Compound & Space group & lab value & Functional & Atomic volume [Å³/atom] \\
\hline
Gd2Pd2In & P4/mbm & - & DFT (r2SCAN) & 22 \\
strontium stannate (SrSnO3) & C2/c & SrSnO3 (Pnma): volume 13.07 Å³/atom (diffraction) & DFT (r2SCAN) & 15 \\
CsTl(NO3)2 & C2/c & - & DFT (r2SCAN) & 20 \\
Sc2SnP & Cmcm & - & DFT (r2SCAN) & 21 \\